DFT results

When CuCo2 in P-3m1 is calculated with EAM (force field), the elastic constant C44 is 51.01 GPa, the Poisson's ratio (Hill average) is 0.322, the longitudinal speed of sound in a polycrystal is 5.124 km/s, the transverse speed of sound in a polycrystal is 2.624 km/s and the elastic Debye temperature is 389.4 K.
We ran WC on a sheet of SnSe (ε_biax = +1.5% in plane) and found that its electron affinity is 3.7 eV.
When WNbSi2 in Pmmm (at a pressure of 3 GPa) is calculated with r2SCAN+rVV10, the density of states within about 0.2 eV of the Fermi level is 0.519 states/eV per atom and the mean Fermi velocity is 6.909 10⁵ m/s.
In the lab, CuCl (F-43m) shows a volume of 19.90 Å³/atom (diffraction). When zinc-blende CuCl in F-43m is calculated with GGA-PBEsol, the volume is 19 Å³ per atom.